Simulation summary

Task: estimate the PBEsol result for Ba2Bi2O2Se3 (space group C2/m).
Answer: unit cell dimension a 13.93 Å, cell parameter along the b axis 4.169 Å, c 9.762 Å, density ρ 6.789 g/cm³, average nearest-neighbor distance ⟨dNN⟩ 2.488 Å and conventional unit cell angle β 123.9 degrees

Q: What does rVV10 give for In2SeS (space group P63mc)?
A: The VRH shear modulus G is 13.80 GPa, the E_Hill is 35.76 GPa, the C11 is 63.70 GPa, the C12 is 21.93 GPa and the C13 is 14.86 GPa.

Q: What does PBE give for a (110)-oriented B2 CuY surface (7.4 Å film)?
A: The average nearest-neighbor distance ⟨dNN⟩ is 2.929 Å, the distance between the top and bottom atomic planes of the slab is 4.913 Å and the minimum interatomic distance is 2.847 Å.

Task: estimate the r2SCAN+rVV10 result for HfMn2Nb4P4Ti (space group Pm, no. 6).
Answer: total magnetic moment per atom 0.40 μB/atom

Task: estimate the r2SCAN result for CuGeInO6Sn (space group R3, no. 146).
Answer: density ρ 6.708 g/cm³, average nearest-neighbor distance ⟨dNN⟩ 1.968 Å, unit cell dimension a 5.224 Å, c 14.64 Å, avg. distance from Sn to its 6 NNs 2.074 Å and avg. distance from Ge to its 6 NNs 1.932 Å

Task: estimate the rev-vdW-DF2 result for an atomically thin sheet of Bi2GeTe4 (space group R-3m, no. 166) (1 layer).
Answer: valence band maximum below the vacuum level 5.37 eV

Experiment gives NbPS (Immm) a volume of 16.08 Å³/atom (diffraction).
Q: What does PBEsol give for NbPS (space group Immm, no. 71)?
A: The atomic volume is 15.8 A^3/atom.

Q: What does PBEsol give for Pb substituting for Al (next to 6 Al, 4 Cu and 4 Ru) in RuCu2Al3 (space group Pmma) (1 in 12)?
A: The unit cell dimension a is 5.862 Å, the cell parameter along the b axis is 3.053 Å, the c is 8.997 Å, the doped-site bond distance d_avg, averaged over the 14 nearest neighbours is 2.844 Å and the relative variation of the volume per atom is 3.622 %.